{"formula": "ScSbIn2O6", "sg": "R3, rhombohedral", "case": "m/n superlattice, m = 1, n = 1", "xc": "OFR2", "formation energy [eV/atom]": -1.99}
{"formula": "PtPdZrGe2", "sg": "I-4m2, tetragonal", "xc": "LDA", "density of states within about 0.4 eV of the Fermi level [states/eV per atom]": 0.581}
{"formula": "W", "sg": "Im-3m", "xc": "PET-OMAD-S (machine-learned potential)", "shear modulus (Hill average) [GPa]": 118.9, "Young's modulus (Hill average) [GPa]": 314.4, "elastic constant C11 [GPa]": 439.1, "elastic constant C12 [GPa]": 222.5, "elastic constant C44 [GPa]": 126.6, "Poisson's ratio (Hill average)": 0.322, "measured": "shear modulus = 150 GPa (approximate), Young's modulus = 406 GPa (wire), C11 = 501 GPa (bcc, single crystal, 298 K), C12 = 198 GPa (bcc, single crystal, 298 K), C44 = 152 GPa (cubic, single crystal), Poisson's ratio = 0.28 (wire)"}
{"formula": "Mg4RhNiAuAg", "sg": "R3m", "case": "1 + 1 superlattice", "xc": "PBEsol", "density of states within about 0.4 eV of the Fermi level [states/eV per atom]": 0.442}
{"formula": "WAl5", "sg": "P6322", "xc": "r²SCAN", "volume [Å³/atom]": 15.1}
{"formula": "PdPtZr3Hf3", "sg": "R3, rhombohedral", "case": "m/n superlattice, m = 1, n = 1", "xc": "r2SCAN+rVV10", "density of states within about 0.4 eV of the Fermi level [states/eV per atom]": 1.034}
{"formula": "ZnCo2Fe", "sg": "Fm-3m, cubic", "xc": "r²SCAN", "formation energy [eV/atom]": -0.06}
{"formula": "W2MnMgO8", "sg": "P-1, triclinic", "case": "m/n superlattice, m = 2, n = 2", "xc": "PBEsol+DMFT", "remark": "not the ground state", "largest lasting moment of a d shell in the paramagnet [μB]": 4.802, "largest instantaneous moment of a d shell [μB]": 4.824}
{"formula": "FeCoYSi2", "sg": "I-4m2, tetragonal", "xc": "r2SCAN-L", "remark": "doubtful: it includes the strain energy of another functional's geometry", "formation energy [eV/atom]": -0.69}
{"formula": "MnCaSbH", "sg": "P4/nmm, tetragonal", "xc": "LDA", "remark": "not the ground state; doubtful: it includes the strain energy of another functional's geometry", "formation energy [eV/atom]": -0.47}
{"formula": "WBC", "sg": "P2/m, monoclinic", "case": "m/n superlattice, m = 1, n = 1", "xc": "PBEsol", "formation energy [eV/atom]": 0.03}
{"formula": "GaInPt2Si2", "sg": "P21/m, monoclinic", "case": "m/n superlattice, m = 2, n = 2", "xc": "SevenNet-l3i5 (machine-learned potential)", "shear modulus (Hill average) [GPa]": 12.16, "Young's modulus (Hill average) [GPa]": 35.07, "Poisson's ratio (Hill average)": 0.442, "longitudinal speed of sound in a polycrystal [km/s]": 3.497, "transverse speed of sound in a polycrystal [km/s]": 1.127, "elastic Debye temperature [K]": 145.1}
{"formula": "PtIrSi2", "sg": "Pmc21, orthorhombic", "case": "m/n superlattice, m = 3, n = 3", "xc": "HSE06", "density of states within about 0.4 eV of the Fermi level [states/eV per atom]": 0.161}
{"formula": "Zn2Cd2SeTe3", "sg": "R3m", "case": "2 + 2 superlattice", "xc": "PBEsol", "density [g/cm³]": 5.751, "mean distance to the nearest neighbour [Å]": 2.622, "lattice constant a [Å]": 4.365, "lattice constant c [Å]": 42.91, "mean distance from Cd to its 4 nearest neighbours [Å]": 2.731, "mean distance from Zn to its 4 nearest neighbours [Å]": 2.625}
{"formula": "Al3PtCu", "sg": "P2/m, monoclinic", "case": "m/n superlattice, m = 1, n = 1", "xc": "HSE06", "density of states within about 0.4 eV of the Fermi level [states/eV per atom]": 0.163}
{"formula": "MnTaO2F4", "sg": "P4/mmm, tetragonal", "case": "m/n superlattice, m = 2, n = 2", "xc": "PBEsol", "remark": "not the ground state", "reflectance at 589 nm [%]": 11.68, "refractive index at 589 nm": 1.858, "extinction coefficient at 589 nm": 0.497, "refractive index at 193 nm": 1.266, "extinction coefficient at 193 nm": 0.670}
{"formula": "germanium diselenide (GeSe2)", "sg": "I-42d, tetragonal", "xc": "G0W0+BSE", "reflectance at 589 nm [%]": 23.30, "refractive index at 589 nm": 2.866, "measured": "GeSe2 (phase not stated): refractive index = 3.32 (at 589 nm, greatest principal value)"}
{"formula": "GaInZr2", "sg": "Cmmm, orthorhombic", "xc": "OFR2", "density of states within about 0.4 eV of the Fermi level [states/eV per atom]": 0.632}
{"formula": "PtNiTiSc3", "sg": "P4/mmm, tetragonal", "case": "m/n superlattice, m = 1, n = 1", "xc": "MACE-MPA-0 (machine-learned potential)", "bulk modulus [GPa]": 98}
{"formula": "silicon (Si)", "sg": "P43212, tetragonal", "xc": "TPSS", "volume [Å³/atom]": 18.0, "measured": "Si (Fd-3m): volume = 20.02 Å³/atom (298 K, diffraction)"}
{"formula": "Mn2SSe2", "case": "2D slab, bilayer, 0° twist, Se atop Se", "xc": "rVV10", "net magnetic moment [μB/atom]": 1.55}
{"formula": "V2TaZrGeSi", "sg": "Pm, monoclinic", "case": "m/n superlattice, m = 2, n = 2", "xc": "mBEEF", "remark": "doubtful: it includes the strain energy of another functional's geometry", "formation energy [eV/atom]": -0.62}
{"formula": "PbCdAsP", "sg": "I212121, orthorhombic", "case": "m/n superlattice, m = 1, n = 1", "xc": "BLYP", "calculated band gap [eV]": 0.00}
{"formula": "CuFeSr2O4", "sg": "C2/m, monoclinic", "case": "m/n superlattice, m = 2, n = 2", "xc": "HSE06", "remark": "not the ground state; doubtful: it includes the strain energy of another functional's geometry", "formation energy [eV/atom]": -1.98}
{"formula": "GeSc2S2Te2", "sg": "Imm2", "xc": "PET-MAD-S 1.6 (machine-learned potential)", "formation energy [eV/atom]": -1.20}
{"formula": "GaIn3PtPd", "sg": "Cmme, orthorhombic", "case": "m/n superlattice, m = 1, n = 1", "xc": "r²SCAN", "calculated band gap [eV]": 0.00}
{"formula": "MoSi2-type AlAu2", "xc": "HSE06", "density of states within about 0.4 eV of the Fermi level [states/eV per atom]": 0.203, "shear modulus (Hill average) [GPa]": 31.79, "Young's modulus (Hill average) [GPa]": 88.86, "elastic constant C11 [GPa]": 160.8, "elastic constant C12 [GPa]": 133.4, "elastic constant C13 [GPa]": 128.0}
{"formula": "GaInAu2Hf2", "sg": "R3m, rhombohedral", "case": "m/n superlattice, m = 1, n = 1", "xc": "PBEsol", "formation energy [eV/atom]": -0.48}
{"formula": "InCuMg2Sr", "sg": "I4mm, tetragonal", "xc": "MACE-MPA-0 (machine-learned potential)", "bulk modulus [GPa]": 34}
{"formula": "Ge4SeSTe2", "sg": "Pm, monoclinic", "case": "m/n superlattice, m = 2, n = 2", "xc": "r2SCAN+rVV10", "mean distance from Se to its 3 nearest neighbours [Å]": 2.580, "mean distance from S to its 3 nearest neighbours [Å]": 2.479}
{"formula": "CoZn3", "sg": "I4/mmm, tetragonal", "xc": "vdW-DF-cx", "calculated band gap [eV]": 0.00}
{"formula": "Zn2RbCsSbP", "sg": "P-3m1, trigonal", "case": "m/n superlattice, m = 2, n = 2", "xc": "PET-OMat-S (machine-learned potential)", "bulk modulus [GPa]": 27}